Simulation summary

1. NbP (I41md, no. 109), +3% biaxial strain in (110), no Poisson relaxation: DFT (PBEsol) frequency of the lowest Γ-point optical mode (negative values denote imaginary frequencies) 171.9 cm-1
2. CrWO4 (P-421m, no. 113), +1.5% (110) biaxial strain: DFT (PBEsol) strain perpendicular to the (110) plane -0.517 %
3. CuCo (P-6m2, no. 187): PET-OMat-S (machine-learned potential) (remark: without LO-TO splitting) top zone-centre optical mode 262 cm-1
4. TlSbPF (R3m, no. 160), -1.5% strain applied along the [1-100] axis: DFT (LDA) (remark: doubtful: it relaxed to a cell whose proportions differ from the given one's by over 8%) mean atomic volume 21.5 A^3/atom
5. Zn3P2 (Pn-3m, no. 224): DFT (LDA) (remark: doubtful: it includes the strain energy of another functional's geometry) enthalpy of formation 0.03 eV/atom; vs expt.: Zn3P2 (P42/nmc): formation enthalpy = -173 kJ/mol (give or take 0.022, from black phosphorus, at 298 K, from electromotive forces of galvanic cells)
6. Zn3Ni20B6 (Fm-3m, no. 225): DFT (PBE) mean atomic volume 9.9 A^3/atom; vs expt.: volume = 10.14 Å³/atom (diffraction)
7. TaHfZr2Ge4 (Pmmm, no. 47), -0.5% (010) biaxial strain: PET-OMAD-S (machine-learned potential) mean atomic volume 17.9 A^3/atom
8. cubic perovskite CsGeI3: DFT (r2SCAN) theoretical lowest direct band-gap energy E_dir 0.576 eV; vs expt.: CsGeI3 (R3m): band gap = 1.63 eV
9. ScCsBr2Cl (P4/mmm, no. 123): RPBE mean atomic volume 33.8 A^3/atom
10. CrMoSb4 (P2/m, no. 10): DFT (r2SCAN) (remark: doubtful: it includes the strain energy of another functional's geometry) enthalpy of formation 0.06 eV/atom
11. C11b NbSi2: DFT (LDA) N(E) within ~0.2 eV of EF 0.319 states/eV per atom, Fermi velocity averaged over the Fermi surface 6.634 10⁵ m/s
12. ordered In0.5Al0.5Sb (P3m1, no. 156), -1.2% (0001) biaxial strain: DFT (PBE) theoretical E_gap 0.21 eV
13. TiAl (P-6m2), +2% biaxial strain in the (0001) plane: PET-OMat-S (machine-learned potential) mean atomic volume 17.1 A^3/atom
14. Zr2HfS6 (P-3m1, no. 164), -1.2% (10-10) biaxial strain: DFT (LDA) total energy per atom referenced to zero strain 3.156 meV/atom, mean in-plane stress (negative in compression) -2.279 GPa
15. Nb2Si3C3Sn2 (R3m, no. 160): optB86b-vdW N(E) within ~0.2 eV of EF 0.573 states/eV per atom
16. WMo3S8 (P-6m2), -0.8% biaxial strain in the (0001) plane: rVV10 mean atomic volume 18.3 A^3/atom
17. Ga3AsSb2 (Imm2), +1% uniaxial strain along [010]: BLYP mean atomic volume 30.3 A^3/atom
18. ordered W0.5Mo0.5S0.5Se1.5 (P3m1, no. 156), -2% (0001) biaxial strain: GLLB-SC theoretical lowest direct band-gap energy E_dir 2.048 eV
19. PbTiSr2O6 (Amm2, no. 38): DFT (PBE) (remark: doubtful) conduction-band effective mass 0.89 m_e
20. V6CN2 (P312, no. 149), at the lattice parameters of Ta6CN2: DFT (PBEsol) mean nearest-neighbour distance 2.114 Å, mean V-site bond distance (CN = 3) 2.134 Å
21. SrCaZr2O6 (Imm2): r²SCAN+rVV10 conduction-band effective mass 0.73 m_e
22. Cd2RuSc (Fm-3m, no. 225): r²SCAN+SOC N(E) within ~0.2 eV of EF 1.067 states/eV per atom, Fermi velocity averaged over the Fermi surface 3.326 10⁵ m/s
23. BeCo2Ti (Fm-3m, no. 225), +2.25% (110) biaxial strain: DFT (r2SCAN) (remark: doubtful) N(E) within ~0.2 eV of EF 0.127 states/eV per atom
24. ordered Ba0.5Ca0.5TiO3 (P4mm, no. 99): DFT (PBEsol) ρ 5.072 g cm⁻³, mean nearest-neighbour distance 2.058 Å, cell length a 3.907 Å, lattice parameter c 7.916 Å, mean Ca-site bond distance (CN = 12) 2.727 Å